Computed values

Within r2SCAN+rVV10, LaTiTe3 (C2/m, No. 12) is found to have a magnitude of the Ti quadrupole coupling constant of 21.0 MHz and a highest-frequency Ti NQR line of 4.50 MHz.

Within r²SCAN, Ag5Au7 (C2/m, No. 12) is found to have a heat of formation of -0.07 eV per atom.

Within r²SCAN, Sc8Ru2Ag (Imm2, No. 44) is found to have a volume-specific absorption cross-section σ_abs/V of a small sphere in H₂O (400–700 nm) of 14 μm²/μm³ and a volume-specific absorption cross-section σ_abs/V of a small sphere in H₂O (700–1350 nm) of 4.4 μm²/μm³.

V3Cr2Mn (P4/mmm, No. 123) was studied in r²SCAN, where its reflectance at a wavelength of 450 nm equals 57 %, its reflectance at a wavelength of 550 nm equals 52 %, its reflectance at a wavelength of 633 nm equals 51 % and its reflectance at a wavelength of 650 nm equals 50 %.

Within r²SCAN, LiEuGdS3 (C2/m, No. 12) is found to have a Drude plasma energy ħΩ_p of 0.61 eV, a root-mean-square Fermi velocity of 1.21 ×10⁵ m/s, a ρ·λ of 326 ×10⁻¹⁶ Ω m², a minimum unscreened plasma frequency of 0.07 eV, a maximum plasma energy ħω_p of 0.75 eV and a ρ_0λ along the best axis of 185 ×10⁻¹⁶ Ω m².

Within r2SCAN shifted to the HSE06 gap, Ac3Ta2O2N5 (I4/mmm) is found to have a refractive index n (λ → ∞) of 2.83, an ion-clamped dielectric constant of 8.01, a n at 589 nm of 2.92, an optical birefringence (λ → ∞) of 0.353, a double refraction for 589 nm light of 0.261 and a threshold energy for direct absorption of 1 per micrometer of 1.50 eV.

Within r²SCAN, La2FeGa6 (Fm-3m) is found to have a bulk modulus B_0 of 76 GPa.

Within r²SCAN, Sr2Mg3Si4 (C2/m, No. 12) is found to have an interband contribution to ε_2 at 3 eV of 17 and an interband contribution to ε_2 at 5 eV of 7.0.

In experiments on LiCuP3O9 (P-1), the volume is 11.98 Å³/atom (diffraction). LiCuP3O9 (P-1) was studied in r2SCAN+U, where its volume equals 12.0 Å3/atom.

Ba4Fe2S4I5 (I4/m, No. 87) was studied in r2SCAN+rVV10 shifted to the HSE06 gap, where its ordinary index n_o at 589 nm (E ⊥ c) equals 2.23 and its index of refraction for c-polarized light (589 nm) equals 2.37.

LuCo3P2 (Pmmn, No. 59) was studied in r²SCAN, where its per-atom electron population of the occupied Lu(5d) states equals 2.5, its per-atom electron population of the occupied Lu(4f) states equals 14, its occupied Lu 4f band centre relative to E_F equals -4.61 eV, its per-atom electron population of the occupied Co(3d) states equals 7.9, its occupied Co 3d band centre relative to E_F equals -2.22 eV and its per-atom electron population of the occupied P(3p) states equals 3.7.

CaSi6N8 (Imm2) was studied in r²SCAN, where its V_zz(Ca) equals 4.37 ×10²¹ V/m², its η of the EFG at Ca equals 0.08, its magnitude of the Ca quadrupole coupling constant equals 4.32 MHz and its highest-frequency Ca NQR line equals 0.924 MHz.

Sc2Au8Al (Immm, No. 71) was studied in r²SCAN, where its reflectance at a wavelength of 450 nm equals 55 %, its reflectance at a wavelength of 550 nm equals 60 %, its reflectance at a wavelength of 633 nm equals 61 % and its reflectance at a wavelength of 650 nm equals 60 %.

Pr3Al4Si6 (P-3m1) was studied in r²SCAN, where its reflectance at a wavelength of 450 nm equals 48 %, its reflectance at a wavelength of 550 nm equals 47 %, its reflectance at a wavelength of 633 nm equals 48 % and its reflectance at a wavelength of 650 nm equals 48 %.

CaRh6Si4 (P-6m2) was studied in r²SCAN, where its interband contribution to ε_2 at 0.5 eV equals 36, its interband contribution to ε_2 at 0.75 eV equals 31, its interband contribution to ε_2 at 1 eV equals 32, its interband contribution to ε_2 at 1.25 eV equals 29, its interband contribution to ε_2 at 1.5 eV equals 26 and its interband contribution to ε_2 at 2 eV equals 21.

C13H9ClN2O4 (P-1, No. 2) was studied in r2SCAN+rVV10, where its per-atom electron population of the occupied C(2p) states equals 2.5, its band center ε_2p − E_VBM of occupied C states equals -5.48 eV, its per-atom electron population of the occupied H(1s) states equals 0.6, its band center ε_1s − E_VBM of occupied H states equals -6.68 eV, its per-atom electron population of the occupied O(2p) states equals 4.6 and its band center ε_2p − E_VBM of occupied O states equals -3.68 eV.